Simulation summary

crystal, symmetry, case, theory, remark, result, experiment
CS₁₄, R3̄m, at 1.5 GPa, r2SCAN+D3(BJ), -, lowest optical-branch frequency at the BZ center (negative for an imaginary mode) 36.26 cm⁻¹, -
Ca₂GeS₄, P2₁/m, -, HSE06, -, calculated direct band gap 3.384 eV, -
Ta₂BSe₂, R3̄m, -, LAK, -, DOS within ~0.2 eV of E_F 0.280 states/eV per atom, -
TlCrF₆, R3̄, -, HISS, -, calculated bandgap energy 5.3 eV, -
Co2CrGaO6, R3, -1.6% biaxial strain in the (0001) plane, HSE03, -, calculated bandgap energy 2.5 eV, -
ordered Hf₀.₅Zr₀.₅TiCrRu, P4̄m2, -, SevenNet-l3i5 (machine-learned potential), -, enthalpy of formation -0.4 eV atom⁻¹, -
LaYCN₂O₂, P3m1, -, DD-r2SCANH, -, calculated direct band gap 5.943 eV, -
C₁₈H₁₂Br₄, P1̄, at 8 GPa, MACE-MPA-0+D3(BJ) (machine-learned potential), doubtful: it relaxed to a cell whose proportions differ from the given one's by over 8%, volume per atom 10 Å^3/atom, -
delafossite ScCuO₂, R3̄m, +1.5% biaxial strain in the (0001) plane, QSGW, -, calculated direct band gap 4.881 eV, "unstrained ScCuO2 (3-layer polytype, R-3m): optical gap 3.88 eV (powder, UV-vis absorption spectra)"
ScLaSe₃, P2₁/m, -, SevenNet-l3i5 (machine-learned potential), -, lowest optical-branch frequency at the BZ center (negative for an imaginary mode) 36.88 cm⁻¹, -
SnC₂N₂Se₂, P1̄, -, r2SCAN+rVV10, -, density ρ 3.713 g/cm³; mean nearest-neighbour distance 1.494 Å; lattice parameter a 5.011 Å; lattice parameter b 5.814 Å; length of lattice vector c 10.37 Å; average first-shell bond length around the Se site 1.777 Å, -
magnesium antimonate, C2/m, -, r2SCAN, -, enthalpy of formation -1.8 eV atom⁻¹, "MgSb2O6 (P42/mnm): formation enthalpy -1733 kJ/mol (at 298 K, from the Gibbs energy and entropy)"
ordered Mg₀.₂₅Cd₀.₅Hg₀.₂₅S, P3m1, -, PET-OMat-S (machine-learned potential), -, shear modulus (VRH average) 17.52 GPa; VRH Young's modulus 47.30 GPa; elastic stiffness constant C11 76.82 GPa; elastic stiffness constant C12 43.75 GPa; elastic stiffness constant C13 37.03 GPa; elastic stiffness constant C33 83.68 GPa, -
manganese(II) chloride, P4/nbm, -, optB88-vdW, -, largest atomic spin magnetic moment 4.413 μB, -
UGa, P-6m2, -, r2SCAN, doubtful, largest atomic spin magnetic moment 1.746 μB; structural energy difference relative to the Cmmm form -148.8 meV atom⁻¹, -
Ca₄CdSn₂, R3̄m, at 2 GPa, r2SCAN, -, volume per atom 30 Å^3/atom, -
CoCuAl, I4mm, +0.75% uniaxial strain along [100], OFR2, -, calculated bandgap energy 0.0 eV, -
B2 VRu, Pm-3m, at 12 GPa, PET-OMat-S (machine-learned potential), -, volume per atom 13 Å^3/atom, VRu (Pm-3m) at ambient pressure: volume 13.37 Å³/atom (diffraction)
Pb₅CdSe₆, C2/m, -, PBEsol, -, enthalpy of formation -0.5 eV atom⁻¹, -
CaCoNiSn2, I-4m2, -, LDA, without LO-TO splitting, highest Γ-point phonon frequency 254 cm⁻¹, -
LiLa₂AgO₂Se₂, P4̄m2, -, MACE-MPA-0 (machine-learned potential), -, "elastic stiffness constant C44 28.31 GPa; polycrystalline Poisson's ratio ν (Hill average) 0.294; longitudinal wave velocity of the polycrystalline aggregate 4.307 km s⁻¹; speed of sound (shear waves, polycrystal) 2.326 km s⁻¹; Debye temperature derived from elastic moduli 286.6 K", -
MoSn₂S₄Se₂, C2/m, +2% biaxial strain in the (001) plane, rev-vdW-DF2, -, volume per atom 23 Å^3/atom, -
B₄N₃P, Amm2, -, r2SCAN, -, shear modulus (VRH average) 262.2 GPa; VRH Young's modulus 602.6 GPa; polycrystalline Poisson's ratio ν (Hill average) 0.149; empirically estimated Vickers hardness 39.59 GPa; longitudinal wave velocity of the polycrystalline aggregate 13.92 km s⁻¹, -
CuO, P3221, -, LDA, -, calculated bandgap energy 0.0 eV, -
hcp Li, P63/mmc, -, WC, -, DOS within ~0.2 eV of E_F 0.489 states/eV per atom; average v_F 7.693 10⁵ m/s, -
ordered In₀.₄Ga₀.₆Sb, Cm, -, HSE12s, -, calculated bandgap energy 0.5 eV, "In0.4Ga0.6Sb (alloy, F-43m): band gap 0.4 eV (polycrystal, 300 K, electrical and optical)"
Ti2NbGe2, P4/mbm, -, rev-vdW-DF2, -, DOS within ~0.2 eV of E_F 0.519 states/eV per atom, -
Mn₆S₃SeTe₂, Cm, -, LDA, -, calculated bandgap energy 0.0 eV, -
CdSb₂, I4₁22, -, PBEsol, -, volume per atom 31 Å^3/atom, -
ordered Sn₁.₅GeSi₀.₅N₄, R3m, -0.5% uniaxial strain along [1-100], HSE06, -, lattice parameter a 6.014 Å; length of lattice vector c 14.77 Å; density ρ 6.884 g/cm³; mean nearest-neighbour distance 1.921 Å; d_min(Si–first shell) 1.781 Å; longest Si bond length in the first coordination shell 1.846 Å, -
Sr₃Sc₄O₉, R3, -, HSE06, -, calculated bandgap energy 5.4 eV, -
ordered AlP₀.₅As₀.₅, P4̄m2, -, HSE06, -, volume per atom 22 Å^3/atom, -